At the PBEsol level, wurtzite mercury sulfide (on the lattice of CdS) (remark: doubtful) shows a G<sub>VRH</sub> of 10.99 GPa, a Hill Young's modulus E<sub>H</sub> of 31.35 GPa, a c<sub>11</sub> of 85.66 GPa, a c<sub>12</sub> of 67.99 GPa, a c<sub>13</sub> of 59.03 GPa and a c<sub>33</sub> of 98.02 GPa.
According to PET-OMAD-S (machine-learned potential), rhombohedral MgZnSSe (R3m, #160) has a G<sub>VRH</sub> of 32.03 GPa, a Hill Young's modulus E<sub>H</sub> of 84.10 GPa, a c<sub>11</sub> of 120.0 GPa, a c<sub>12</sub> of 59.51 GPa, a c<sub>13</sub> of 45.69 GPa and a c<sub>33</sub> of 132.9 GPa.
According to PET-OMat-S (machine-learned potential), tetragonal VGeSi (I4mm, #107) has a G<sub>VRH</sub> of 102.7 GPa, a Hill Young's modulus E<sub>H</sub> of 250.9 GPa, a c<sub>11</sub> of 222.6 GPa, a c<sub>12</sub> of 151.8 GPa, a c<sub>13</sub> of 85.16 GPa and a c<sub>33</sub> of 265.6 GPa.
According to SevenNet-l3i5 (machine-learned potential), orthorhombic TiIrCoNi (Pmmm, #47) has a G<sub>VRH</sub> of 64.53 GPa, a Hill Young's modulus E<sub>H</sub> of 174.1 GPa, a Voigt-Reuss-Hill Poisson ratio ν<sub>VRH</sub> of 0.349, a longitudinal wave velocity of the polycrystalline aggregate of 4.897 km s⁻¹, a polycrystalline transverse sound velocity of 2.357 km s⁻¹ and a θ<sub>D</sub> from the mean sound velocity of 337.4 K.
At the SevenNet-l3i5 (machine-learned potential) level, Ba2Sb2O5 (P21/c) shows a G<sub>VRH</sub> of 21.70 GPa, a Hill Young's modulus E<sub>H</sub> of 52.97 GPa, a Voigt-Reuss-Hill Poisson ratio ν<sub>VRH</sub> of 0.221, a longitudinal wave velocity of the polycrystalline aggregate of 3.225 km s⁻¹, a polycrystalline transverse sound velocity of 1.931 km s⁻¹ and a θ<sub>D</sub> from the mean sound velocity of 238.5 K.
As measured, C (diamond, Fd-3m) has a shear modulus of 535 GPa (Voigt-Reuss-Hill average) and a Young's modulus of 1000 GPa. At the GFN1-xTB (tight binding) level, lonsdaleite (C) (P63/mmc) shows a G<sub>VRH</sub> of 513.4 GPa, a Hill Young's modulus E<sub>H</sub> of 1164 GPa, a c<sub>11</sub> of 1258 GPa, a c<sub>12</sub> of 215.1 GPa, a c<sub>13</sub> of 94.84 GPa and a c<sub>33</sub> of 1437 GPa.
In experiments on SiO2 (P3221), the shear modulus is 44.1 GPa (single crystal, Hill average of measured single-crystal constants), the Young's modulus is 76 GPa (quartz, single crystal, whisker, tensile along whisker axis), the C11 is 86.8 GPa (experiment quoted from Kushibiki et al.), the C12 is 6.87 GPa (quartz, single crystal) and the C13 is 11.91 GPa (quartz, trigonal, single crystal, 298 K). According to PBE+D3(BJ), low quartz (silica) has a G<sub>VRH</sub> of 43.87 GPa, a Hill Young's modulus E<sub>H</sub> of 101.8 GPa, a c<sub>11</sub> of 90.65 GPa, a c<sub>12</sub> of 22.30 GPa and a c<sub>13</sub> of 26.00 GPa.
At the PET-OMat-S (machine-learned potential) level, orthorhombic V<sub>2</sub>ZrSnH<sub>2</sub> (Pmm2, #25) (remark: doubtful) shows a G<sub>VRH</sub> of 53.22 GPa, a Hill Young's modulus E<sub>H</sub> of 140.7 GPa, a Voigt-Reuss-Hill Poisson ratio ν<sub>VRH</sub> of 0.322, a longitudinal wave velocity of the polycrystalline aggregate of 5.396 km s⁻¹, a polycrystalline transverse sound velocity of 2.768 km s⁻¹ and a θ<sub>D</sub> from the mean sound velocity of 397.7 K.
At the PET-MAD-S 1.6 (machine-learned potential) level, tetragonal BaZrIn<sub>6</sub> (P4/mmm, #123) shows a G<sub>VRH</sub> of 24.66 GPa, a Hill Young's modulus E<sub>H</sub> of 63.30 GPa, a c<sub>11</sub> of 69.56 GPa, a c<sub>12</sub> of 39.51 GPa, a c<sub>13</sub> of 34.07 GPa and a c<sub>33</sub> of 84.81 GPa.
According to MACE-MPA-0 (machine-learned potential), B2 MgGd (Pm-3m, #221) has a G<sub>VRH</sub> of 24.34 GPa, a Hill Young's modulus E<sub>H</sub> of 60.75 GPa, a c<sub>11</sub> of 54.89 GPa, a c<sub>12</sub> of 32.82 GPa, a c<sub>44</sub> of 41.02 GPa and a Voigt-Reuss-Hill Poisson ratio ν<sub>VRH</sub> of 0.248.
Measurements on Ge (Fd-3m) find a shear modulus of 55 GPa (polycrystal, 298 K), a Young's modulus of 132 GPa, a C11 of 129 GPa (cubic, single crystal, 298 K), a C12 of 48.8 GPa (single crystal, 298 K), a C44 of 67.2 GPa (single crystal) and a Poisson's ratio of 0.28. At the PBEsol level, alpha-germanium shows a G<sub>VRH</sub> of 46.45 GPa, a Hill Young's modulus E<sub>H</sub> of 113.5 GPa, a c<sub>11</sub> of 114.4 GPa, a c<sub>12</sub> of 44.89 GPa, a c<sub>44</sub> of 56.44 GPa and a Voigt-Reuss-Hill Poisson ratio ν<sub>VRH</sub> of 0.222.
According to PET-MAD-S 1.6 (machine-learned potential), hexagonal ordered NaMg<sub>0.5</sub>Hg<sub>0.5</sub> (P6<sub>3</sub>/mmc, #194) has a G<sub>VRH</sub> of 7.57 GPa, a Hill Young's modulus E<sub>H</sub> of 20.31 GPa, a c<sub>11</sub> of 35.96 GPa, a c<sub>12</sub> of 25.15 GPa, a c<sub>13</sub> of 11.97 GPa and a c<sub>33</sub> of 28.02 GPa.
According to PET-OMAD-S (machine-learned potential), Ti2TaRu3 (Cmmm) has a G<sub>VRH</sub> of 91.41 GPa, a Hill Young's modulus E<sub>H</sub> of 241.2 GPa, a Voigt-Reuss-Hill Poisson ratio ν<sub>VRH</sub> of 0.319, a longitudinal wave velocity of the polycrystalline aggregate of 5.600 km s⁻¹, a polycrystalline transverse sound velocity of 2.885 km s⁻¹ and a θ<sub>D</sub> from the mean sound velocity of 393.4 K.
According to PET-MAD-S 1.6 (machine-learned potential), rocksalt tin carbide has a G<sub>VRH</sub> of 111.5 GPa, a Hill Young's modulus E<sub>H</sub> of 269.9 GPa, a c<sub>11</sub> of 265.0 GPa, a c<sub>12</sub> of 100.6 GPa, a c<sub>44</sub> of 136.7 GPa and a Voigt-Reuss-Hill Poisson ratio ν<sub>VRH</sub> of 0.211.
At the PET-OMAD-S+D3(BJ) (machine-learned potential) level, CuAu-ordered InGaSb2 (P-4m2) shows a G<sub>VRH</sub> of 23.32 GPa, a Hill Young's modulus E<sub>H</sub> of 60.63 GPa, a c<sub>11</sub> of 88.73 GPa, a c<sub>12</sub> of 22.99 GPa, a c<sub>13</sub> of 40.23 GPa and a c<sub>33</sub> of 70.67 GPa.
At the PET-MAD-S 1.6 (machine-learned potential) level, cubic Cd<sub>2</sub>C (Fm-3m, #225) shows a G<sub>VRH</sub> of 38.94 GPa, a Hill Young's modulus E<sub>H</sub> of 103.0 GPa, a c<sub>11</sub> of 198.5 GPa, a c<sub>12</sub> of 45.65 GPa, a c<sub>44</sub> of 23.91 GPa and a Voigt-Reuss-Hill Poisson ratio ν<sub>VRH</sub> of 0.322.
According to PBE, rhombohedral ScIn<sub>2</sub>GaO<sub>6</sub> (R3, #146) has a G<sub>VRH</sub> of 65.91 GPa, a Hill Young's modulus E<sub>H</sub> of 174.4 GPa, a c<sub>11</sub> of 281.2 GPa, a c<sub>12</sub> of 145.0 GPa and a c<sub>13</sub> of 104.6 GPa.
At the CHGNet 0.3.0 (machine-learned potential) level, tetragonal TaSbO<sub>5</sub> (I4mm, #107) shows a G<sub>VRH</sub> of 45.89 GPa, a Hill Young's modulus E<sub>H</sub> of 121.5 GPa, a c<sub>11</sub> of 237.5 GPa, a c<sub>12</sub> of 136.5 GPa, a c<sub>13</sub> of 74.44 GPa and a c<sub>33</sub> of 111.4 GPa.
At the GFN1-xTB (tight binding) level, trigonal Ga<sub>3</sub>P<sub>2</sub>As (P3m1, #156) (on the lattice of In3P2As) shows a G<sub>VRH</sub> of 26.13 GPa, a Hill Young's modulus E<sub>H</sub> of 59.80 GPa, a c<sub>11</sub> of 64.42 GPa, a c<sub>12</sub> of 11.32 GPa, a c<sub>13</sub> of 8.45 GPa and a c<sub>33</sub> of 66.78 GPa.
Measurements on Pd (Fm-3m) find a shear modulus of 46.1 GPa (fcc), a Young's modulus of 121 GPa, a C11 of 222.13 GPa (single crystal, 293 K, ultrasonic), a C12 of 177.1 GPa (single crystal, 293 K, ultrasonic), a C44 of 71.37 GPa (single crystal, 293 K, ultrasonic) and a Poisson's ratio of 0.39 (296 K, annealed). According to GFN1-xTB (tight binding), Pd (Fm-3m) has a G<sub>VRH</sub> of 8.47 GPa, a Hill Young's modulus E<sub>H</sub> of 24.94 GPa, a c<sub>11</sub> of 151.0 GPa, a c<sub>12</sub> of 148.5 GPa, a c<sub>44</sub> of 22.56 GPa and a Voigt-Reuss-Hill Poisson ratio ν<sub>VRH</sub> of 0.472.
According to CHGNet 0.3.0 (machine-learned potential), trigonal MgBe<sub>2</sub>N<sub>2</sub> (P-3m1, #164) has a G<sub>VRH</sub> of 96.18 GPa, a Hill Young's modulus E<sub>H</sub> of 244.5 GPa, a c<sub>11</sub> of 305.2 GPa, a c<sub>12</sub> of 112.8 GPa, a c<sub>13</sub> of 112.2 GPa and a c<sub>33</sub> of 319.1 GPa.
According to SevenNet-0 (machine-learned potential), orthorhombic Au<sub>2</sub>Cu<sub>2</sub>In<sub>3</sub>Sn (Pmm2, #25) has a G<sub>VRH</sub> of 9.06 GPa and a Hill Young's modulus E<sub>H</sub> of 25.99 GPa.
At the PET-OMAD-S (machine-learned potential) level, cubic Nb<sub>6</sub>AlAs (Pm-3, #200) shows a G<sub>VRH</sub> of 64.35 GPa, a Hill Young's modulus E<sub>H</sub> of 168.9 GPa, a c<sub>11</sub> of 256.8 GPa, a c<sub>12</sub> of 97.15 GPa, a c<sub>44</sub> of 55.68 GPa and a Voigt-Reuss-Hill Poisson ratio ν<sub>VRH</sub> of 0.313.
According to PET-MAD-S 1.6 (machine-learned potential), tetragonal ordered Ta<sub>0.5</sub>Nb<sub>0.5</sub>Ru<sub>3</sub> (P4/mmm, #123) has a G<sub>VRH</sub> of 85.98 GPa, a Hill Young's modulus E<sub>H</sub> of 230.5 GPa, a c<sub>11</sub> of 290.9 GPa, a c<sub>12</sub> of 215.6 GPa, a c<sub>13</sub> of 216.1 GPa and a c<sub>33</sub> of 290.2 GPa.